YTiFe10 (Pmmm, no. 47) | r²SCAN | formation energy from the elements 0.06 eV/atom
SnSb4Te7 (P21/m) | r2SCAN+rVV10 | formation energy from the elements -0.12 eV/atom [measured: SnSb4Te7 (P-3m1): formation enthalpy -202.4 kJ/mol (powder, 298 K, EMF of concentration cells)]
Mg8Ir2Ga (C2/m, no. 12) | r²SCAN | formation energy from the elements -0.27 eV/atom
K2CaPbBr6 (P2_1/c, no. 14) | r2SCAN+rVV10 | formation energy from the elements -1.81 eV/atom
HfTaSnC (P-3m1, no. 164) | r²SCAN | formation energy from the elements -0.61 eV/atom
iron vanadate-II | r2SCAN+U | formation energy from the elements -2.07 eV/atom [measured: FeVO4 (P-1): formation enthalpy -277.72 kcal/mol (298 K)]
RaW(PO4)2 (C2/m, no. 12) | r2SCAN+U | formation energy from the elements -2.67 eV/atom
CaEuRh2In4 (Amm2, no. 38) | r²SCAN | formation energy from the elements -0.64 eV/atom
MgIrB (P6_222, no. 180) | r²SCAN | formation energy from the elements -0.50 eV/atom
LaTaON2 (Pmc21) | r²SCAN | formation energy from the elements -2.24 eV/atom
Tl3TiBr6 (P2_1/c, no. 14) | r2SCAN+U+rVV10 | formation energy from the elements -1.14 eV/atom
Pb2FePaO8 (Cmmm) | r²SCAN | formation energy from the elements -1.89 eV/atom
La2MnInSe5 (Cmc2_1, no. 36) | r2SCAN+rVV10 | formation energy from the elements -1.59 eV/atom
SrThS3 (Pnma, no. 62) | r2SCAN+rVV10 | formation energy from the elements -2.38 eV/atom
MgMnAs2O7 (P2_1/c, no. 14) | r2SCAN+U | formation energy from the elements -1.95 eV/atom
RbTlPaCl6 (P-31c, no. 163) | r2SCAN+rVV10 | formation energy from the elements -2.06 eV/atom
half-Heusler TiNiSn (F-43m) | r²SCAN | formation energy from the elements -0.58 eV/atom
ScTiSnN (P63mc) | r²SCAN | formation energy from the elements -1.27 eV/atom
LaNi3PdGa (P2/m, no. 10) | r²SCAN | formation energy from the elements -0.53 eV/atom
Fr2KTaTe4 (I-42m, no. 121) | r2SCAN+rVV10 | formation energy from the elements -0.92 eV/atom
Ti3ZnO (Cmcm, no. 63) | r²SCAN | formation energy from the elements -1.30 eV/atom
Ba2SrPuO6 (P2_1/c, no. 14) | r2SCAN+U | formation energy from the elements -3.08 eV/atom [measured: Ba2SrPuO6 (phase not stated): formation enthalpy -3023.3 kJ/mol (single crystal, 298.15 K)]
Y5Ir2Te2 (Cmce, no. 64) | r2SCAN+rVV10 | formation energy from the elements -1.18 eV/atom
Ti2CoIr9 (P4/mmm) | r²SCAN | formation energy from the elements -0.50 eV/atom